Simulation summary

We ran WC on ClILi6Se2 (P4/mmm) (remark: doubtful: it includes the strain energy of another functional's geometry) and found that its heat of formation is -1.23 eV/atom.

We ran DFT-LDA on AsGaInSb (C2/m) and found that its heat of formation is 0.02 eV/atom.

We ran MACE-MPA-0 (machine-learned potential) on CdPbSe2 (I4/mcm) and found that its heat of formation is -0.44 eV/atom.

We ran GGA-PBEsol on SSeSn2 (R-3m) and found that its heat of formation is -0.46 eV/atom.

We ran SevenNet-0 (machine-learned potential) on Zn2SSe (P3m1) and found that its heat of formation is -0.75 eV/atom.

When Al5O12ScW (P1) is calculated with GGA-PBE, the heat of formation is -2.80 eV/atom.

When GaInMg3O6 (R3m) is calculated with SevenNet-l3i5 (machine-learned potential), the heat of formation is -2.24 eV/atom.

We ran PET-OMAD-S (machine-learned potential) on ScB3N4 (Imm2) (remark: doubtful: it includes the strain energy of another functional's geometry) and found that its heat of formation is -0.53 eV/atom.

We ran GGA-PBE on Ga5In2P7 (R3m) (remark: doubtful: it includes the strain energy of another functional's geometry) and found that its heat of formation is -0.34 eV/atom.

We ran PET-MAD-S 1.6 (machine-learned potential) on AuGaS2 (C2/m) and found that its heat of formation is -0.28 eV/atom.

We ran MACE-MPA-0 (machine-learned potential) on KO6Sc2Ta (P4mm) and found that its heat of formation is -3.01 eV/atom.

When HfMgO3 (R3c) is calculated with GGA-PBE, the heat of formation is -3.21 eV/atom.

We ran MS2 on N6TiW5 (C2/m) (remark: doubtful: it includes the strain energy of another functional's geometry) and found that its heat of formation is -0.21 eV/atom.

We ran MACE-MPA-0 (machine-learned potential) on Al5Ni (C2/m) and found that its heat of formation is -0.13 eV/atom.

We ran GGA-PBEsol on Ni3PtSi4 (R3) and found that its heat of formation is -0.46 eV/atom.

When Cu3Mn (Cmmm) is calculated with DFT-LDA (remark: not the ground state; doubtful: it includes the strain energy of another functional's geometry), the heat of formation is 0.25 eV/atom.

We ran GGA-PBEsol on Ge6Si5Sn (Pmm2) and found that its heat of formation is 0.05 eV/atom.

We ran GGA-PBEsol on ferroelectric LiNbO3 and found that its heat of formation is -2.65 eV/atom. In experiments on LiNbO3 (R3c), the formation enthalpy is -1342 kJ/mol (rhombohedral, powder, 298 K, oxide melt solution calorimetry with thermochemical cycle).

When a 2D form of SeTeW is calculated with r²SCAN, the heat of formation is -0.30 eV/atom.

We ran SevenNet-l3i5 (machine-learned potential) on AgAuCd2Pb2 (F222) (remark: doubtful: it relaxed to a cell whose proportions differ from the given one's by over 8%) and found that its heat of formation is -0.06 eV/atom.

When GeSiSn2 (P3m1) is calculated with GGA-PBE, the heat of formation is 0.10 eV/atom.

When CN4Ta4V (Cm) is calculated with GGA-PBEsol (remark: doubtful: it includes the strain energy of another functional's geometry), the heat of formation is -1.32 eV/atom.

When In2GaAlP2As2 (Cm) is calculated with PBE+D3(BJ) (remark: doubtful: it includes the strain energy of another functional's geometry), the heat of formation is -0.27 eV/atom.

When Al2Ga3InSb6 (Cm) is calculated with PET-MAD-S 1.6 (machine-learned potential), the heat of formation is -0.23 eV/atom.